compound	symmetry	case	theory	remark	result	measured
bismuth telluride	R$\bar{3}$m, No. 166	biaxial ε$_{∥}$ = -2%, (0001) plane	PBE+D3(BJ)	-	V/N 33.0 Å³ per atom	unstrained Bi2Te3 (R-3m): volume = 33.87 Å³/atom (diffraction)
W4S5Se3	Pm	-1% biaxial strain in the (001) plane	r2SCAN meta-GGA	-	calculated direct gap E$_{g}$,dir 1.226 eV	-
GeN$_{4}$SiSn	P2$_{1}$/m, No. 11	biaxial ε$_{∥}$ = -1%, (001) plane	DFT-LDA	-	length of lattice vector a 8.008 Å; lattice constant b 3.070 Å; unit-cell parameter c 8.239 Å; mass per unit volume 5.167 g/cm³; mean nearest-neighbor separation 1.794 Å; shortest Sn–neighbor distance in the first coordination shell 1.974 Å	-
WMoTe4	P-3m1	-	rev-vdW-DF2	-	mass per unit volume 8.605 g/cm³; mean nearest-neighbor separation 2.734 Å; length of lattice vector a 3.535 Å; unit-cell parameter c 28.18 Å; mean bond length between the Te site and its 3 nearest neighbours 2.734 Å	-
AsGeNbO$_{6}$	P312, No. 149	-	HSE06@PBE	-	calculated direct gap E$_{g}$,dir 2.158 eV	-
ordered GaP$_{0.5}$Sb$_{0.5}$	P3m1, No. 156	at the lattice parameters of Ga$_{2}$AsSb	DFT (PBE)	-	lowest Γ-point phonon frequency excluding acoustic modes (imaginary reported as negative) 55.79 cm⁻¹	-
Ge$_{3}$N$_{8}$Zr$_{3}$	R3, No. 146	biaxial ε$_{∥}$ = +1%, (0001) plane	PET-MAD-S 1.6 (machine-learned potential)	-	V/N 12.8 Å³ per atom	-
AlMn$_{3}$	I4/mmm, No. 139	biaxial ε$_{∥}$ = +1%, (001) plane	r2SCAN meta-GGA	doubtful	strain energy per atom 1.223 meV/atom; half-trace of the in-plane stress tensor (compression negative) 1.638 GPa	-
NiAs-type molybdenum mononitride	P6$_{3}$/mmc, No. 194	-	DFT (PBE)	-	V/N 10.1 Å³ per atom	MoN (P63mc): volume = 10.01 Å³/atom (diffraction)
lithium hydroxide	R3m, No. 160	ε_[0001] = -3%, uniaxial	HSE03	-	calculated direct gap E$_{g}$,dir 6.507 eV	-
C15 Ir$_{2}$Sr	-	-	DFT (PBEsol)	-	lowest Γ-point phonon frequency excluding acoustic modes (imaginary reported as negative) 26.96 cm⁻¹	-
BiSbSeTe$_{2}$	-	free-standing 2D crystal	HSE06@PBE	doubtful	EA 3.93 eV	-
In2GaAlP4	Cm	-2% biaxial strain in the (001) plane	DFT (PBEsol)	doubtful	⟨ε$_{∞}$⟩ 10.18; mean long-wavelength refractive index 3.191	-
BaGdSi$_{4}$	Immm, No. 71	+2% (010) biaxial strain, out-of-plane dimension fixed	DFT (PBEsol)	-	electronic density of states near the Fermi level (within about 0.2 eV) 0.542 states/eV per atom; spin polarisation of the electronic states near the Fermi level -20.79 %; largest single-site spin moment (m$_{max}$) 6.739 μB; strain energy per atom 8.800 meV/atom; half-trace of the in-plane stress tensor (compression negative) 3.102 GPa	-
ReSSe	P$\bar{6}$m2, No. 187	-	optB88-vdW	-	elastic stiffness constant C$_{33}$ 57.11 GPa; elastic stiffness constant C$_{44}$ 15.68 GPa	-
Bi$_{3}$SbSe$_{2}$Te$_{4}$	-	free-standing 2D crystal, both in-plane lattice constants changed by +0.75%	PBE+rVV10L	doubtful	EA 4.87 eV	-
Ba2SnTiO6	P4mm	+4.5% shear strain between [001] and [100]	DFT (PBEsol)	-	calculated E$_{gap}$ 2.54 eV	-
calcium stannate	Pm$\bar{3}$m, No. 221	at the lattice parameters of SrSnO$_{3}$	DFT (PBE)	-	ν$_{H}$ 0.248; polycrystalline longitudinal sound velocity 6.788 km/s; v$_{t}$ (polycrystal) 3.931 km/s; Debye temperature from elastic constants 540.2 K	unstrained CaSnO3 (orthorhombic, Pnma): longitudinal speed of sound = 6.97 km/s (polycrystal), transverse speed of sound = 4.02 km/s (polycrystal)
C$_{3}$Ge$_{5}$Si$_{8}$	Pm, No. 6	-	PET-OMat-S (machine-learned potential)	without LO-TO splitting	maximum zone-center phonon frequency (no LO-TO splitting) 743 cm⁻¹	-
Cu	Fm-3m	-	PET-MAD-S 1.6 (machine-learned potential)	-	VRH shear modulus G 44.35 GPa; Young's modulus (Voigt–Reuss–Hill average) 119.6 GPa; elastic stiffness constant C$_{11}$ 163.9 GPa; elastic stiffness constant C$_{12}$ 115.9 GPa; elastic stiffness constant C$_{44}$ 66.86 GPa; ν$_{H}$ 0.349	shear modulus = 48.3 GPa (fcc), Young's modulus = 120 GPa (fcc), C11 = 168.4 GPa (fcc), C12 = 121.4 GPa (A1, single crystal, 298 K, adiabatic), C44 = 75.3 GPa (fcc), Poisson's ratio = 0.34 (fcc, 298 K)
tetragonal strontium tungstate	-	biaxial ε$_{∥}$ = -1.5%, (001) plane	r2SCAN meta-GGA	-	out-of-plane strain normal to (001) 1.311 %	-
OP$_{2}$Si$_{2}$	Cmc2$_{1}$, No. 36	biaxial ε$_{∥}$ = +2%, (001) plane	HSE06 hybrid DFT	-	calculated E$_{gap}$ 2.40 eV	-
low quartz (silica)	-	biaxial ε$_{∥}$ = -1%, (0001) plane	PET-OMat-S+D3(BJ) (machine-learned potential)	-	lowest Γ-point phonon frequency excluding acoustic modes (imaginary reported as negative) 128.9 cm⁻¹	-
CuGaS2	P63/mmc	-	DFT-LDA	-	electron band mass 0.29 m₀	CuGaS2 (I-42d): electron mass = 0.13 m_e (phase-shift-difference)